PBE gives MnS2 (manganese sulfide) (P2_1/c) a formation energy from the elements of -0.56 eV/atom. In the lab, MnS2 (Pa-3) shows a formation enthalpy of -210 kJ/mol (298 K, thermochemical tables). r²SCAN+rVV10 predicts that K2BeCl4 (Fd-3m) has a formation energy from the elements of -1.99 eV/atom. When K2BeCl4 (phase not stated) is measured, the formation enthalpy is -1406.7 kJ/mol (298 K). PBE gives Nb3Ni5Sb5 (niobium nickel antimonide) (Imm2) a formation energy from the elements of -0.27 eV/atom. DD-r²SCANH with spin-orbit coupling predicts that Bi2O2(SeO3) (Cc) has a calculated energy gap of 3.98 eV. an optimally tuned hybrid with spin-orbit coupling predicts that wurtz-kesterite Li2ZnGeSe4 has a calculated energy gap of 3.39 eV. Measurements on it find a band gap of 2.5 eV (powder, diffuse reflectance). PBE gives YCo2B6 (yttrium cobalt boride) (C2/m) a mass density of 5.63 g/cm3, a formation energy ΔEcp relative to the most competing phases of 43 meV/atom, an atomization energy per atom of 6.21 eV/atom and a DOS(EF) of 0.32 per eV per atom. HSE06 gives NiH2F4 (Fdd2) a calculated energy gap of 6.46 eV. r²SCAN+U gives Cs3NiO2(O2)2 (C2/c) a formation energy from the elements of -1.09 eV/atom.